Simulation summary

Pd₇Ge in Fm-3m, +1.2% biaxial strain in the (001) plane by r²SCAN => volume 15 Å³/atom
CaPbTl₂Se₂Br₂ in R3m by r²SCAN+rVV10 => volume 32 Å³/atom
Ga₂Al₃B₃As₈ in P-6m2 by r²SCAN+D3(BJ) => volume 22 Å³/atom
Zr2GeC MAX phase in P63/mmc by LDA => volume 16 Å³/atom
LaGa6Al in P4/mmm, +3% uniaxial strain along [110] by PBEsol => volume 20 Å³/atom
Ba2PbO2S2 in P21/m by MACE-MPA-0 (machine-learned potential) => volume 25 Å³/atom
Rb3SbTe4 in I-43m by PBEsol => volume 41 Å³/atom
C₄N₅Se₃ in P-1, at 4.5 GPa by rVV10 => volume 13 Å³/atom
NiSn in C2/m by CHGNet 0.3.0 (machine-learned potential) => volume 17 Å³/atom; vs experiment: NiSn (P63/mmc): volume 18.18 Å³/atom (diffraction)
MgCd₅S₂Te₄ in P3m1 by LDA => volume 29 Å³/atom
Zr₂Sn₃S₄Se₆ in P3m1 by rev-vdW-DF2 => volume 25 Å³/atom
Hf2Ir2Co2GaAl in P-4m2, -0.8% biaxial strain in the (001) plane by PBEsol => volume 14 Å³/atom
ordered GaP₀.₅As₀.₅ in P4/mmm by vdW-DF3-opt2 => volume 18 Å³/atom
YCuSi in P4/nmm by BEEF-vdW => volume 19 Å³/atom; vs experiment: YCuSi (P63/mmc): volume 18.49 Å³/atom (diffraction)
TiIrNi2Ge2 in P4mm by HSE06 => volume 13 Å³/atom
TiPdAu₆ in C2/m, +2% uniaxial strain along [100] by SevenNet-0 (machine-learned potential) => volume 17 Å³/atom
Ca₄SbSe₂Cl in I4/mmm by HSE06 => volume 28 Å³/atom
Pb₃Ge₃S₂Se₄ in P-3m1 by SevenNet-l3i5 (machine-learned potential) => volume 25 Å³/atom
W8Pt in I4/mmm, at 8 GPa by GAM => volume 16 Å³/atom
Pb2MgCdSn2Se6 in C2, -1.5% biaxial strain in the (010) plane by PET-OMat-S (machine-learned potential) => volume 26 Å³/atom
ScZrFeGe₂ in C2/m by r²SCAN+rVV10 => volume 17 Å³/atom
ReGe in P2₁3 by PBEsol => volume 15 Å³/atom
Ag₅PdSn₂ in R3m by PET-OMat-S (machine-learned potential) => volume 19 Å³/atom
Mg₃Lu₄Al in P4/mmm by PBEsol => volume 24 Å³/atom
AuSnBi in I4mm by rev-vdW-DF2 => volume 25 Å³/atom
LiCuZnHfS₄ in P222 by HSE06 => volume 21 Å³/atom
Rb₂Li₂ZrS₄ in P1 by MACE-MPA-0 (machine-learned potential) => volume 29 Å³/atom
NbMo₆Cr in Cmmm by HISS => volume 15 Å³/atom
Ga₂AlP₃ in Cm by r²SCAN => volume 20 Å³/atom
C₅H₅BO₄ in P2₁/c, +1.2% biaxial strain in the (001) plane by r²SCAN+D3(BJ)-ATM => volume 10 Å³/atom; vs experiment: unstrained C5H5BO4 (P21/c): volume 9.85 Å³/atom (100 K, diffraction)
Cu2AlGaO4 in R-3m by r²SCAN => volume 10 Å³/atom
AlNbRu₂Co₂ in Imm2 by PBEsol => volume 13 Å³/atom